Simulation summary

Crystal	Space group	System	Theory	Remark	Result	lab value
MgZr2Mo (110)	P4/mmm, #123	slab thickness = 7.2 Å	mBEEF	doubtful: it includes the strain energy of another functional's geometry	surface energy 1.65 J/m²	-
InAu2Sb	P4/mmm, #123	-	HISS	-	density of states within about 0.2 eV of the Fermi level 0.331 states/eV per atom; mean Fermi velocity 12.39 10⁵ m/s	-
Hf3Ge2	P4/mbm	Re substituting for Ge, 1 in 12	MS-B86bl	doubtful: it includes the strain energy of another functional's geometry	substitution energy 2.26 eV	-
Mg6CoNiO8	P4/mmm, #123	-	PBEsol	doubtful: the moment doesn't fit the electron count, so bands are partly filled on this k-mesh	density of states within about 0.4 eV of the Fermi level 0.359 states/eV per atom; spin polarisation near the Fermi level -53.10 %; largest spin moment on one atom 2.376 μB	-
Sc5TiIn6	Immm	(001) surface, 6.6 Å film	r2SCAN	-	work function 3.79 eV	-
L10 CoPt	P4/mmm, #123	-	PBEsol+SOC	-	density of states within about 0.4 eV of the Fermi level 1.230 states/eV per atom; largest spin moment on one atom 1.835 μB; largest orbital moment on one atom, in size 0.098 μB	ordered moment = 1.7 μB (for Co, on a powder)
AgZn2GaS4	-	film with its surfaces parallel to the (100) planes, ~11 Å thick ({110} of the parent tetragonal lattice), outermost S replaced by O	PBEsol	-	calculated smallest direct gap 1.799 eV	-
Cu4LaSb3O4S2Se2	I4mm	-	SevenNet-l3i5+D3(BJ) (machine-learned potential)	-	highest zone-centre vibration of the computed cell 529.7 cm⁻¹; energy of mixing from Cu2Sb2O2SSe and Cu2La2O2SSe in the P4mm structure -25.68 meV/atom	-
ordered MoSe1.5Te0.5	P2/m, #10	2D sheet, number of layers: 3	LDA	doubtful	electron affinity 4.49 eV	-
BaMgO2 (001)	Pnma, #62	slab thickness = 6.0 Å	PBEsol	-	mean distance to the nearest neighbour 2.078 Å; distance between the film's outermost nuclei 4.122 Å; shortest distance between two atoms 1.899 Å	-
CsCu3O2	P-3m1, #164	Pt substitutional on Cu (Pt_Cu), Pt doping level: 11.1%	r2SCAN	doubtful: the moment doesn't fit the electron count, so bands are partly filled on this k-mesh	net spin moment of the cell 0.810 μB; largest spin moment on one atom 0.221 μB	-
Cs2KRhCl6	Fm-3m, #225	neutral Cl monovacancy (V_Cl), 40-atom supercell	r2SCAN	-	largest shift of a host atom 0.225 Å	-
pentatitanium trisilicide	I4/mcm, #140	neutral C interstitial defect (C_i), 32-atom supercell	HSE03	-	density of states within about 0.4 eV of the Fermi level 0.749 states/eV per atom	-
SrIr2Si2 (100)	I4/mmm, #139	slab thickness = 12.3 Å	BLYP	-	work function 3.34 eV	-
Sc5Rh2Au	Fmmm, #69	neutral Sc-on-Rh antisite (Sc_Rh), 32-atom cell, chemical potentials of the pure elements	r²SCAN-L	doubtful: it includes the strain energy of another functional's geometry	defect formation energy 3.59 eV	-
RhCo (100)	I41/amd, #141	slab thickness = 7.2 Å	LDA	doubtful: it includes the strain energy of another functional's geometry	surface energy 3.28 J/m²	-
CuGa2Te4	I-42m	-	PET-OMAD-S (machine-learned potential)	-	energy of formation -0.21 eV per atom	-
LiH2N	-	Ni substitutional on Li (Ni_Li) in a sheet, Ni doping level: 12.5%	HSE12s	doubtful	electron affinity 1.32 eV	-
InHBr	C2/m	(001) surface, 13.4 Å film	rev-vdW-DF2	-	ionization potential 5.30 eV	-
Mg2CdZnSe4	I-42m	(100) surface, 14.8 Å film	TM	-	calculated smallest direct gap 0.893 eV	-
Ca2Zn4InGa3	C222, #21	Li substitutional on Zn (Li_Zn) (site 1 of 3), 1 in every 12 substituted	r2SCAN	-	density of states within about 0.4 eV of the Fermi level 0.339 states/eV per atom	-
ilmenite-type nickel titanate	-	Zr substitutional on Ni (Zr_Ni), 1 in every 8 substituted	HSE06	not the ground state	calculated widest gap near the Fermi level 2.855 eV; calculated gap between filled and empty levels 0.368 eV; net spin moment of the cell 12 μB; largest spin moment on one atom 1.732 μB	-
LaPdIn2	-	(001) film, about 11 Å thick, with Cd for the outermost In	HSE06	doubtful	density of states within about 0.2 eV of the Fermi level 0.557 states/eV per atom	-
Cu3In7	Im-3m	neutral Cu vacancy, 40-atom cell, Cu-rich	PBEsol	-	defect formation energy 0.07 eV	-
V4Cr	R-3m	(10-11) surface, 6.9 Å film	HSEsol	-	work function 3.71 eV	-
Zr4CoAg	P4/mcc, #124	Nb substitutional on Zr (Nb_Zr), 1 in every 16 substituted	PBEsol	-	substitution energy 0.48 eV	-
Cs3RbK2Bi2	P3m1, #156	neutral K monovacancy (V_K) (9-fold site), 32-atom supercell	PBEsol	-	mean outward shift of the defect site's first shell of neighbours -0.180 Å; largest shift of a host atom 0.353 Å	-
pentatantalum trisilicide	Fmmm, #69	Cu substitutional on Si (Cu_Si) (10-fold site), 1 in every 12 substituted	PBEsol	-	density of states within about 0.4 eV of the Fermi level 0.313 states/eV per atom	-
SnPt2SSe5	P3m1, #156	neutral S monovacancy (V_S), 36-atom supercell	r²SCAN+D3(BJ)	-	calculated gap between filled and empty levels 0.042 eV	-
Rh3GeBi2	Cmc21, #36	-	PBEsol	-	density of states within about 0.4 eV of the Fermi level 0.530 states/eV per atom; shear modulus (Hill average) 42.19 GPa; Young's modulus (Hill average) 115.1 GPa; Poisson's ratio (Hill average) 0.364; longitudinal speed of sound in a polycrystal 4.074 km/s; transverse speed of sound in a polycrystal 1.884 km/s	-
CsRbBi2S4 (100)	C2, #5	slab thickness = 19.6 Å	mBEEF	-	calculated band gap 2.10 eV	-
Ge4Si11C	Cm, #8	neutral Ge monovacancy (V_Ge) (site 2 of 4), 32-atom cell, chemical potentials of the pure elements	LDA	doubtful: it includes the strain energy of another functional's geometry	defect formation energy 2.76 eV	-